Q: What does r2SCAN+D4 give for BiBrTe (space group P6$_{3}$mc)?
A: The V/N is 35.6 Å³ per atom.

Q: What does r²SCAN give for AlCr$_{3}$S$_{6}$ (space group Imm2)?
A: The V/N is 18.5 Å³ per atom.

Task: estimate the GGA-PBE result for Sr3SbTe2 (space group P63/mcm) (no spin).
Answer: V/N 38.4 Å³ per atom

Q: What does r²SCAN give for Cr$_{5}$O$_{9}$Sr$_{4}$ (space group Cmmm)?
A: The V/N is 13.5 Å³ per atom.

Task: estimate the GGA-PBE result for wurtzite ILi.
Answer: V/N 33.4 Å³ per atom
As measured, ILi (Fm-3m) has a volume of 27.00 Å³/atom (diffraction).

Q: What does r2SCAN+rVV10 give for AlCuP$_{2}$Se$_{6}$ (space group P1)?
A: The V/N is 23.2 Å³ per atom.

Q: What does r²SCAN give for NaP$_{2}$PbSe$_{6}$ (space group P2$_{1}$) (NSP calculation)?
A: The V/N is 26.3 Å³ per atom.

Q: What does r²SCAN give for Cs$_{18}$Cu$_{5}$O$_{6}$Te$_{6}$ (space group P1)?
A: The V/N is 39.3 Å³ per atom.

Task: estimate the r²SCAN result for HgLa$_{5}$N$_{2}$ (space group Cmmm).
Answer: V/N 26.1 Å³ per atom

Q: What does GGA-PBE give for RuSnTi$_{2}$ (space group F-43m)?
A: The V/N is 16.7 Å³ per atom.

Q: What does r²SCAN give for MgMo$_{3}$S$_{4}$ (space group P-1)?
A: The V/N is 17.7 Å³ per atom.

Task: estimate the r2SCAN+U result for F$_{3}$Mn (space group I4/mcm).
Answer: V/N 13.9 Å³ per atom
Measurements on F3Mn (C2/c) find a volume of 12.55 Å³/atom (diffraction).

Q: What does GGA-PBE give for Ga$_{4}$Nb (space group Cmcm)?
A: The V/N is 16.8 Å³ per atom.

Task: estimate the r²SCAN result for LiO3 (space group Cmc21).
Answer: V/N 10.9 Å³ per atom
Experiment gives LiO3 (Imm2) a volume of 9.78 Å³/atom (diffraction).

Q: What does r²SCAN give for NiO$_{2}$Rb$_{3}$ (space group P3$_{1}$21)?
A: The V/N is 24.3 Å³ per atom.

Q: What does r2SCAN+rVV10 give for Mg3MnO4 (space group Pmmn)?
A: The V/N is 11.3 Å³ per atom.

Task: estimate the PBE+U result for layered Li$_{2}$MnO$_{3}$ (space group C2/m).
Answer: V/N 8.6 Å³ per atom
Measurements on it find a volume of 8.24 Å³/atom (diffraction).

Q: What does r²SCAN give for Cs3CuZrS4 (space group P21)?
A: The V/N is 34.0 Å³ per atom.

Q: What does HSE give for Rb<sub>2</sub>KBF<sub>6</sub> (space group Fm-3m, cubic)?
A: The V/N is 14.8 Å³ per atom.

Q: What does r2SCAN+rVV10 give for BiKPb (space group Pnma)?
A: The V/N is 36.7 Å³ per atom.

Q: What does r²SCAN give for F$_{5}$Li$_{3}$Pd (space group Cmcm)?
A: The V/N is 10.4 Å³ per atom.

Task: estimate the r²SCAN result for RbMnBr3 (space group P63/mmc).
Answer: V/N 31.5 Å³ per atom
In the lab, it shows a volume of 31.43 Å³/atom (diffraction).

Q: What does r²SCAN give for Ti6OsSi (space group Pm-3)?
A: The V/N is 15.7 Å³ per atom.

Q: What does rev-vdW-DF2 give for LaBTe3 (space group R32)?
A: The V/N is 36.2 Å³ per atom.

Task: estimate the r²SCAN result for CdNiO$_{4}$V (space group Imma).
Answer: V/N 11.4 Å³ per atom

Q: What does r2SCAN+U+rVV10 give for AgBr$_{2}$FeO (space group P2$_{1}$/c)?
A: The V/N is 22.1 Å³ per atom.

Q: What does GGA-PBE give for MoN$_{4}$Si$_{2}$ (space group P6$_{3}$/mmc)?
A: The V/N is 11.4 Å³ per atom.

Task: estimate the r²SCAN result for Al$_{2}$Au$_{4}$HfSc$_{2}$ (space group Amm2) (NSP calculation).
Answer: V/N 18.4 Å³ per atom

Task: estimate the r2SCAN+rVV10 result for Al$_{2}$ClFO$_{2}$ (space group Pmmn).
Answer: V/N 12.1 Å³ per atom

Q: What does r²SCAN give for Cd3Ni4O8 (space group R-3m)?
A: The V/N is 11.2 Å³ per atom.

Task: estimate the r2SCAN+U result for YCrAc2O6 (space group P21/c).
Answer: V/N 14.1 Å³ per atom

Task: estimate the r²SCAN result for CsH$_{2}$Na (space group P4/nmm).
Answer: V/N 22.5 Å³ per atom